DFT results

At the HSE06 level, In3GaN4 in R-3m shows a computed band gap Eg of 1.43 eV.
According to HSE06+BSE, cubic CaSiO3 perovskite in Pm-3m (at 3 GPa) has a real part of the complex refractive index at 589 nm with excitonic effects of 1.944. In the lab, CaSiO3 (wollastonite, P-1) at ambient pressure shows a refractive index of 1.63 (at 589 nm, single value).
At the SevenNet-0 (machine-learned potential) level, Fe2NiPt in No. 123 shows an elastic stiffness coefficient c44 of 67.91 GPa, a Poisson's ratio (Hill) of 0.343, an aggregate compressional wave velocity VP of 3.348 km s⁻¹, a transverse elastic wave velocity in the polycrystal of 1.636 km s⁻¹ and a Debye characteristic temperature from elastic data of 234.7 K.
According to HSE06, Pb3ZnS4 in No. 166 has a computed band gap Eg of 0.67 eV.
At the r2SCAN0 level, GeH2ClI in No. 33 (4 GPa) shows a computed band gap Eg of 5.18 eV.
According to rVV10, MnSnSe4 in No. 10 (AFM ↑↑↓↓) has a net magnetization of 0.00 μB per atom.
At the PET-OMAD-S (machine-learned potential) level, Lu2AsTe in No. 156 shows a transverse elastic wave velocity in the polycrystal of 1.560 km s⁻¹ and a Debye characteristic temperature from elastic data of 178.3 K.
According to HSE06+D3, LiH3O2 in No. 12 ((001) plane strained biaxially by -0.75%) has an average electron effective mass of 0.55 mₑ.
At the SevenNet-l3i5 (machine-learned potential) level, Y2Mn3NiSi4 in No. 115 (remark: without LO-TO splitting) shows a top zone-centre optical mode of 363 cm-1.
According to r2SCAN, Si2CSn in No. 40 has an E_f of 0.48 eV atom⁻¹.
According to HSE06, PbBi2Te2Se2 in No. 10 (+3% uniaxial strain parallel to [100]) has a computed band gap Eg of 0.78 eV.
According to HSE06+D3, C13H12Cl2N2OZn in No. 2 (remark: doubtful) has an average electron effective mass of 5.75 mₑ.
According to r2SCAN+rVV10, Ge2Ga2Te5 in No. 164 ((0001) plane strained biaxially by +0.5%) has an average volume per atom of 27.0 Å³ per atom.
At the r2SCAN level, HfTa3C2 in No. 12 shows a density of states within about 0.4 eV of the Fermi energy of 0.452 states/eV per atom.
According to PBEsol, Ag2CoSnS4 in I-4 has a polycrystalline shear modulus in the Voigt-Reuss-Hill approximation of 18.61 GPa, a Hill-averaged Young's modulus of 51.24 GPa, a highest Γ-point phonon frequency of the simulation cell of 337.2 cm-1, a maximum spin magnetic moment on a single atom of 1.900 Bohr magnetons, a Poisson's ratio (Hill) of 0.377 and an aggregate compressional wave velocity VP of 4.317 km s⁻¹.
According to rev-vdW-DF2, Ta2WVS8 in No. 44 (0.5 GPa) has a density of states within about 0.4 eV of the Fermi energy of 0.567 states/eV per atom.
According to PBEsol, Zr3Pt3Al2Ga in No. 38 has an average volume per atom of 17.4 Å³ per atom.
According to MACE-MPA-0 (machine-learned potential), Cd5SSe3Te in No. 107 has an E_f of -0.43 eV atom⁻¹.
At the PBEsol level, GaAlN2 in No. 29 shows a hole effective mass mh* harmonically averaged over directions of 0.614 mₑ.
At the HSE06 level, BaZn2As2 in P-3m1 (-1% biaxial strain in the (0001) plane) shows a computed band gap Eg of 0.76 eV. Experimentally, unstrained BaZn2As2 (tetragonal ThCr2Si2-type (beta), I4/mmm) has a band gap of 0.23 eV (ceramic, four-probe dc conductivity).
According to PBEsol, gamma′-Co4N has a refractive index at 589 nm of 2.499, a refractive index at 193 nm of 1.809 and an Im(ñ) at 193 nm of 1.984.
According to PBEsol, GaBSb2 in No. 115 has a B0 of 72 GPa.
According to MACE-MPA-0 (machine-learned potential), Li3Dy in No. 225 has an E_f of 0.22 eV atom⁻¹.
At the r2SCAN level, Ta3V3In2 in No. 107 shows a B0 of 155 GPa.